Computed values

Li3PTeSe3 (Cm) by PBEsol (remark: without LO-TO splitting) → highest zone-center phonon 423 cm-1
CaMnSi2O6 (R-3) by rigid-ion Morse (force field) (remark: without LO-TO splitting) → highest zone-center phonon 919 cm-1
Ti2PtPdGa2 (P-6m2), 12 GPa by MACE-MPA-0 (machine-learned potential) (remark: without LO-TO splitting) → highest zone-center phonon 259 cm-1
Ge2BiSbSe5 (Cm) by PBEsol (remark: without LO-TO splitting) → highest zone-center phonon 187 cm-1
Ta3AlC2 (P63/mmc), at 16 GPa by r2SCAN (remark: without LO-TO splitting) → highest zone-center phonon 750 cm-1
tetragonal BaO2 (I4/mmm), +1.5% uniaxial strain along [001], other dimensions held by r2SCAN+D3(BJ)-ATM (remark: without LO-TO splitting) → highest zone-center phonon 900 cm-1 [lab value: unstrained BaO2 (I4/mmm): highest zone-centre phonon = 843 cm⁻¹ (powder, Raman)]
CaPdP2O6 (R3) by MACE-MPA-0 (machine-learned potential) (remark: without LO-TO splitting) → highest zone-center phonon 1157 cm-1
ordered Mg0.875Hg0.125O (Cmmm) by PET-OMAD-S (machine-learned potential) (remark: without LO-TO splitting) → highest zone-center phonon 611 cm-1
Ca2V2O7 (C2/m) by r2SCAN+D3(BJ) (remark: without LO-TO splitting) → highest zone-center phonon 939 cm-1
TaMoIr2 (I-4m2) by HSE12s (remark: without LO-TO splitting) → highest zone-center phonon 206 cm-1
B2 IrAl (Pm-3m), +2.25% biaxial strain parallel to (110) by HSE06 (remark: without LO-TO splitting) → highest zone-center phonon 302 cm-1
distrontium silicate (I4/mmm) by PET-OMat-S (machine-learned potential) (remark: without LO-TO splitting) → highest zone-center phonon 591 cm-1
NOIF4 (I4cm), 3 GPa by r2SCAN+D3(BJ) (remark: without LO-TO splitting) → highest zone-center phonon 2300 cm-1
ordered In0.75Ga0.25Se (R3m), +1.6% strain along the [11-20] axis, no transverse cell relaxation by rVV10 (remark: without LO-TO splitting) → highest zone-center phonon 237 cm-1
CaRuN (P42/mmc) by HSE06 (remark: without LO-TO splitting) → highest zone-center phonon 710 cm-1
zinc blende mercury(II) telluride, [111] axis strained uniaxially by +3% by PBEsol (remark: without LO-TO splitting) → highest zone-center phonon 107 cm-1 [lab value: HgTe (zinc blende, F-43m): highest zone-centre phonon = 116 cm⁻¹ (film, 1.5 K, resonant Raman scattering)]
Co2C (Pnnm), -1.5% biaxial strain in the (001) plane by HSE06 (remark: without LO-TO splitting) → highest zone-center phonon 703 cm-1
LaNiSn (P63/mmc) by r2SCAN (remark: doubtful: it relaxed to a cell whose proportions differ from the given one's by over 8%; without LO-TO splitting) → highest zone-center phonon 207 cm-1
wurtzite gallium monoarsenide by PET-OMAD-S+D3(BJ) (machine-learned potential) (remark: without LO-TO splitting) → highest zone-center phonon 267 cm-1 [lab value: GaAs (P63mc): highest zone-centre phonon = 267 cm⁻¹ (nanostructure, Raman scattering at room temperature)]
ordered Cs0.75Rb0.25Au (Pm-3m) by r2SCAN (remark: without LO-TO splitting) → highest zone-center phonon 64 cm-1
Ga4B2As3Sb3 (P3m1), +1.5% biaxial strain in the (0001) plane, other dimensions held by MACE-MPA-0 (machine-learned potential) (remark: without LO-TO splitting) → highest zone-center phonon 438 cm-1
LaF2I (R-3m) by HSE06+D3 (remark: without LO-TO splitting) → highest zone-center phonon 353 cm-1
TaVCu6Zn4 (I4/mmm), 5 GPa by PBEsol (remark: without LO-TO splitting) → highest zone-center phonon 296 cm-1
TiPtAuAg (I-4m2) by PET-MAD-S 1.6 (machine-learned potential) (remark: without LO-TO splitting) → highest zone-center phonon 204 cm-1
ScAgS2 (C2) by PBEsol (remark: without LO-TO splitting) → highest zone-center phonon 316 cm-1
rock-salt BaO (Fm-3m), -0.5% biaxial strain in the (110) plane by PBEsol (remark: without LO-TO splitting) → highest zone-center phonon 109 cm-1 [lab value: unstrained BaO (Fm-3m): highest zone-centre phonon = 146 cm⁻¹ (infrared TO mode)]
NbRu2Pt (P4/mmm), +1.12% shear strain between [100] and [001] by HSE06 (remark: without LO-TO splitting) → highest zone-center phonon 223 cm-1
TaRhRuCu (F-43m) by HSE06 (remark: without LO-TO splitting) → highest zone-center phonon 206 cm-1
Cs2LiInCl6 (P-3m1) by PBEsol (remark: without LO-TO splitting) → highest zone-center phonon 341 cm-1 [lab value: Cs2LiInCl6 (R-3m): highest zone-centre phonon = 321 cm⁻¹ (powder, Raman)]
orthorhombic ruthenium diboride, +2.25% shear, axes [001] and [100] by PET-OMat-S (machine-learned potential) (remark: without LO-TO splitting) → highest zone-center phonon 802 cm-1
PdAg5 (Cmmm) by PET-MAD-S 1.6 (machine-learned potential) (remark: without LO-TO splitting) → highest zone-center phonon 168 cm-1
Pb2HfZrO6 (Imm2) by MACE-MPA-0 (machine-learned potential) (remark: without LO-TO splitting) → highest zone-center phonon 718 cm-1